DFT results

We ran SCAN on triclinic BiSi15 (P-1) (pair in the close arrangement) and found that its calculated widest gap in the density of states around EF is 0.324 eV and its calculated electronic gap between occupied and empty levels is 0.000 eV.
When Al substituting for Si (site 3 of 15) in GeSi15 (Cm) (1 in 45) is calculated with WC, the calculated widest gap in the density of states around EF is 0.222 eV and the calculated electronic gap between occupied and empty levels is 0.000 eV.
We ran r2SCAN0 on Bi substituting for S (next to 4 Zn) in Cd2HgZn2S5 (R3m) (6.67% Bi) and found that its calculated widest gap in the density of states around EF is 1.555 eV, its calculated electronic gap between occupied and empty levels is 1.555 eV, its total spin magnetic moment of the cell is 1 Bohr magnetons and its highest spin magnetic moment among all atomic sites is 0.318 Bohr magnetons.
We ran PBE on a neutral Li interstitial defect (Li_i) in rhombohedral MnO (R-3m) (28-atom supercell) and found that its calculated widest gap in the density of states around EF is 0.789 eV and its calculated electronic gap between occupied and empty levels is 0.000 eV. In experiments on undoped MnO (Fm-3m), the band gap is 4.13 eV (powder, UV-vis spectroscopy).
We ran r2SCAN on N substituting for O (NO) (site 3 of 3) in orthorhombic BaO6SrTi2 (Amm2) (dopant: N, 16.7%) and found that its calculated widest gap in the density of states around EF is 0.999 eV and its calculated electronic gap between occupied and empty levels is 0.000 eV. As measured, Ba0.5Sr0.5TiO3 (alloy, Pm-3m) has an optical gap of 3.96 eV (film).
When Pb substituting for Bi (PbBi) (site 1 of 2) in rhombohedral Bi2GaO6Sc (R3) (substituted fraction x = 1/8) is calculated with SCAN, the calculated widest gap in the density of states around EF is 2.748 eV and the calculated electronic gap between occupied and empty levels is 0.352 eV.
When Hf substituting for Sc (HfSc) (site 3 of 3) in triclinic GaN3Sc2 (P-1) (substituted fraction x = 1/8) is calculated with SCAN, the calculated widest gap in the density of states around EF is 1.159 eV and the calculated electronic gap between occupied and empty levels is 0.000 eV.
When the neutral Te vacancy (VTe) (next to 3 W) in hexagonal MoTe4W (P-6m2) (24-atom supercell) is calculated with PBE0@PBE, the calculated widest gap in the density of states around EF is 1.292 eV and the calculated electronic gap between occupied and empty levels is 1.292 eV.
When S substituting for N (SN) (next to 1 Al and 3 In) in rhombohedral AlInN2 (R3m) (substituted fraction x = 1/14) is calculated with PBEsol, the calculated widest gap in the density of states around EF is 0.701 eV and the calculated electronic gap between occupied and empty levels is 0.000 eV. When Al0.5In0.5N (alloy, wurtzite, P63mc) is measured, the optical gap is 2.56 eV (film, sputtered on sapphire, degenerate n-type 10^20-10^21 cm-3, Burstein-Moss shifted).
We ran HSE06@PBE on a neutral Se-on-S antisite (SeS) (site 1 of 3) in monoclinic Mg2SSe (Cm) (36-atom supercell) and found that its calculated widest gap in the density of states around EF is 3.865 eV and its calculated electronic gap between occupied and empty levels is 3.865 eV.
When trigonal GaSe3Y (P3m1) is calculated with MS2, the calculated widest gap in the density of states around EF is 0.671 eV and the calculated electronic gap between occupied and empty levels is 0.671 eV.
We ran PW91 on Si substituting for As (SiAs) in cubic AsNa3S4 (I-43m) (substituted fraction x = 1/4) and found that its calculated widest gap in the density of states around EF is 1.465 eV and its calculated electronic gap between occupied and empty levels is 0.000 eV.
We ran WC on the neutral Sr vacancy (VSr) in Ruddlesden-Popper MnO4Sr2 (28-atom supercell) (remark: doubtful: the moment doesn't fit the electron count, so bands are partly filled on this k-mesh) and found that its calculated widest gap in the density of states around EF is 0.395 eV and its calculated electronic gap between occupied and empty levels is 0.000 eV.
When a two-dimensional (2D) nanosheet of GaSe is calculated with LDA, the calculated widest gap in the density of states around EF is 1.799 eV and the calculated electronic gap between occupied and empty levels is 1.799 eV.
We ran PBE on Hf substituting for Sc (HfSc) in rhombohedral NaO2Sc (R-3m) (biaxial ε∥ = +4.5% on (0001), 14.3% Hf) and found that its calculated widest gap in the density of states around EF is 4.179 eV and its calculated electronic gap between occupied and empty levels is 0.000 eV.
We ran PBEsol on Se substituting for As (SeAs) in rhombohedral Al2AsP (R3m) (+1.5% biaxial strain in the (0001) plane (cubic {111}), 1 in 7 substituted) and found that its calculated widest gap in the density of states around EF is 1.317 eV and its calculated electronic gap between occupied and empty levels is 0.000 eV.